Simulation summary

Crystal & Space group & System & Theory & Remark & Result & measured \\
\hline
rhombohedral Y2TeH4 & #166 & - & LDA & - & mean atomic volume 13.0 Å³ per atom & - \\
orthorhombic MgCu2SiSe4 & #31 & uniaxial [010] strain of -1.2% & r²SCAN & without LO-TO splitting & highest phonon wavenumber at q = 0 (without LO–TO splitting) 419 cm^-1 & - \\
orthorhombic Nb11Ru & #71 & - & SevenNet-0 (machine-learned potential) & - & mean atomic volume 17.9 Å³ per atom & - \\
delafossite AgAlO2 & #166 & - & HSE06 & - & calculated Eg 2.83 eV & band gap 3.2 eV (3-layer polytype, powder, diffuse reflectance) \\
Hf2WAu & Cmmm & - & r²SCAN & - & mean atomic volume 18.8 Å³ per atom & - \\
monoclinic Ga2Te4S & #12 & - & rVV10 & - & B0 24 GPa & - \\
monoclinic Al4AsSbBi2 & #10 & 2 GPa & HSEsol & - & mean atomic volume 22.1 Å³ per atom & - \\
tetragonal ZrSc3In2Al2 & #107 & - & GGA-PBEsol & - & formation enthalpy -0.46 eV/atom & - \\
NbAgCo3Ni & R3m & -0.75% biaxial strain in the (0001) plane & vdW-DF-cx & - & magnetic moment 0.44 μB per atom & - \\
orthorhombic MgNiTh2N4 & #25 & [001], [100] shear strain component = +3% & r²SCAN & - & DOS near EF (about ±0.2 eV) 0.191 states/eV per atom; strain energy Es 0.931 meV per atom; shear stress τ 0.672 GPa & - \\
cubic K2TiNbO6 & #225 & - & GGA-PBEsol & - & formation enthalpy -2.46 eV/atom & - \\
rhombohedral ZrTeHBr & #160 & - & SevenNet-0+D3(BJ) (machine-learned potential) & without LO-TO splitting & highest phonon wavenumber at q = 0 (without LO–TO splitting) 1152 cm^-1 & - \\